Simulation summary

monoclinic Hf2PtSe4Te2 (No. 8) / MS-B86bl / calculated band-gap energy 0.42 eV
monoclinic CrSi (chromium silicide) (No. 14) / MACE-MPA-0 (machine-learned potential) / average volume per atom 12.2 Å3/atom; vs experimental value: CrSi (P213): volume = 12.33 Å³/atom (diffraction)
tetragonal Ba-Sr-La-In compound Ba5SrLa2In8 (No. 139), biaxial ε_∥ = +2%, (100) plane / SG4 / mean density of states in a window of roughly ±0.4 eV centred on E_F 0.754 states/eV per atom
MgCdZnSe2S (P21) / DFT-PBEsol / ΔE relative to the C2 configuration -1.687 meV atom⁻¹
hexagonal Mo-Ru-Al compound MoRuAl (No. 187) / DFT-PBEsol / enthalpy of formation -0.12 eV per atom
rhombohedral O6PdSb2Sr (No. 146) / PBEsol+DMFT / maximum long-time d-shell magnetic moment in the paramagnetic phase 0.017 μB / max. d-shell μ_inst 1.112 μB
trigonal SiSnTe3 (No. 162), +1.5% (0001) biaxial strain, out-of-plane dimension fixed / mTASK / mean density of states in a window of roughly ±0.2 eV centred on E_F 0.372 states/eV per atom
C8H12P4 (P-1), at 3 GPa / rVV10 / a 5.261 Å / cell length b 6.208 Å / length of lattice vector c 7.815 Å / mass density 1.566 g cm⁻³ / avg. NN distance r_NN 1.261 Å / smallest first-neighbour distance of carbon 1.093 Å